Calculated properties

Experimentally, unstrained PtS2 (P-3m1) has a band gap of 0.95 eV.
Q: What does DSH give for 1T-platinum disulphide (P-3m1, No. 164) (under biaxial strain of +3% in the (10-10) plane)?
A: The calculated bandgap energy is 1.2 eV.

Q: What does DFT (LDA) give for ZrSiS4 (I41/amd) (at 4 GPa)?
A: The calculated bandgap energy is 1.5 eV.

Task: estimate the DFT-HSE06 result for W2CrSe4Te2 (P3m1, No. 156) (at a pressure of 4 GPa).
Answer: calculated bandgap energy 1.1 eV

Q: What does HSE12s give for AgCd5 (I4/mcm, No. 140)?
A: The calculated bandgap energy is 0.0 eV.

Q: What does PBEsol+D3(BJ) give for Al2Si2S5O (Cm, No. 8)?
A: The calculated bandgap energy is 1.9 eV.

Task: estimate the DFT-HSE06 result for ScRu2Co (P4/mmm, No. 123).
Answer: calculated bandgap energy 0.0 eV

When unstrained GeS (Pnma) is measured, the band gap is 1.59 eV (single crystal, room-temperature absorption).
Task: estimate the optB88-vdW result for orthorhombic germanium(II) sulfide ([100]–[010] shear strain: +3.6%).
Answer: calculated bandgap energy 1.0 eV

Q: What does DFT-HSE06 give for Sr2AuSbO6 (C2/m, No. 12) (at the lattice parameters of Sr2AuBiO6)?
A: The calculated bandgap energy is 3.3 eV.

As measured, unstrained CsBr (CsCl type, Pm-3m) has a band gap of 7.3 eV (mostly low-temperature values).
Task: estimate the GW (G0W0@HSE06) result for CsBr (Pm-3m) (on the lattice of TlBr).
Answer: calculated bandgap energy 7.2 eV

Q: What does HSEsol give for InB2As3 (P63mc, No. 186)?
A: The calculated bandgap energy is 0.0 eV.

Task: estimate the vdW-DF-C09 result for AlB6As7 (R3).
Answer: calculated bandgap energy 1.3 eV

Measurements on Mg2GeO4 (spinel, Fd-3m) find an optical gap of 5.1 eV (film, spectroscopic ellipsometry).
Task: estimate the DFT-r2SCAN result for Mg2GeO4 (Fd-3m).
Answer: calculated bandgap energy 4.0 eV

Q: What does rev-vdW-DF2 give for germanium carbide (GeC) (P3m1, No. 156) (under biaxial strain of -3% in the (0001) plane)?
A: The calculated bandgap energy is 0.0 eV.

Q: What does evGW@r2SCAN give for ordered Cu2ZrTe2.5S0.5 (Cm, No. 8)?
A: The calculated bandgap energy is 0.7 eV.

Q: What does r2SCAN+rVV10 give for Ba3Ni (Cmmm)?
A: The calculated bandgap energy is 0.0 eV.

Task: estimate the AM05+U result for neptunium(III) chloride (NpCl3) (P63/m, No. 176) (+0.5% strain applied along the [0001] axis).
Answer: calculated bandgap energy 3.2 eV

Task: estimate the DFT-HSE06 result for CsAlS2 (R-3m, No. 166).
Answer: calculated bandgap energy 2.9 eV

In experiments on unstrained RbF (Fm-3m), the band gap is 10.0 eV (approximate value).
Task: estimate the GLLB-SC result for B1 rubidium fluoride (-1% strain applied along the [110] axis).
Answer: calculated bandgap energy 11.4 eV

Task: estimate the rSCAN result for Na2HfCl4Br2 (C2/m, No. 12).
Answer: calculated bandgap energy 4.3 eV

Task: estimate the DFT-HSE06 result for Ca2SbH (P4/nmm, No. 129).
Answer: calculated bandgap energy 1.0 eV

Q: What does PBEsol+DMFT give for MoMn3Pd12 (P4/mmm, No. 123)?
A: The calculated bandgap energy is 0.0 eV.

Task: estimate the DFT (LDA) result for C2H6Hg (P21/c, No. 14).
Answer: calculated bandgap energy 4.2 eV

Task: estimate the DFT-r2SCAN result for NbMoRuIr (F-43m, No. 216).
Answer: calculated bandgap energy 0.0 eV

Task: estimate the DFT-r2SCAN result for In3Ga3NP4As (P1, No. 1) (under biaxial strain of -0.75% in the (010) plane).
Answer: calculated bandgap energy 0.7 eV

Q: What does rSCAN give for Ti3VN4 (Cmmm, No. 65) (under biaxial strain of -0.75% in the (001) plane)?
A: The calculated bandgap energy is 0.0 eV.

Q: What does PBEsol+DMFT give for VS3 (Cmcm, No. 63) (at the lattice parameters of NbS3)?
A: The calculated bandgap energy is 0.0 eV.

Task: estimate the DFT-PBEsol result for Fe2PtPdNi4 (Pmm2).
Answer: calculated bandgap energy 0.0 eV

Task: estimate the DFT (LDA) result for Mo4Co3Ir (Pmm2, No. 25) (at a pressure of 2 GPa).
Answer: calculated bandgap energy 0.0 eV

Task: estimate the DFT-r2SCAN result for AuPbSb (F-43m) (on the lattice of AuSnSb).
Answer: calculated bandgap energy 0.0 eV

Q: What does DSH give for Al7P6Sb (Cm, No. 8) (ε = +1.5% along [010], all other strain components zero)?
A: The calculated bandgap energy is 1.5 eV.

Task: estimate the DFT-HSE06 result for Fe2Cr3O12 (P21/c, No. 14) (at the lattice parameters of Fe2Se3O12).
Answer: calculated bandgap energy 2.8 eV

Task: estimate the DFT-HSE06 result for ordered PbS0.2Se0.8 (C2/m, No. 12) (under biaxial strain of +1% in the (001) plane).
Answer: calculated bandgap energy 0.7 eV